Simulation summary

| Formula | Symmetry | Case | Theory | Remark | Result | experimental value |
|---|---|---|---|---|---|---|
| tetragonal HfW₂MoN₂ | P4mm | - | SevenNet-0 (machine-learned potential) | - | second-order elastic constant C44 81.57 GPa; Poisson's ratio from the Hill-averaged bulk and shear moduli 0.364; polycrystalline P-wave velocity 5.107 km/s; vt (polycrystal) 2.362 km/s; Debye temperature from elastic constants 340.0 K | - |
| zinc-blende indium monoantimonide | - | - | LDA | - | Hill shear modulus 21.76 GPa; aggregate Young's modulus Y (VRH) 56.42 GPa; second-order elastic constant C11 65.50 GPa; second-order elastic constant C12 36.61 GPa; second-order elastic constant C44 28.64 GPa; Poisson's ratio from the Hill-averaged bulk and shear moduli 0.297 | shear modulus = 22.1 GPa (isotropic average of measured elastic constants), Young's modulus = 61.9 GPa (zincblende, isotropic polycrystal average), C11 = 67.2 GPa (zincblende, 298 K), C12 = 37.88 GPa (sphalerite, single crystal, extrapolated to 0 K), C44 = 30.71 GPa (single crystal, 300 K), Poisson's ratio = 0.298 (isotropic average of measured elastic constants) |
| trigonal ZrSi₃O₈ | P3m1 | - | LDA | doubtful: it includes the strain energy of another functional's geometry | formation energy from the elements -3.07 eV atom⁻¹ | - |
| PdNiSi2 | Pmn21 | +1% uniaxial strain along [001] | PET-OMat-S (machine-learned potential) | - | volume 13.7 Å3/atom | - |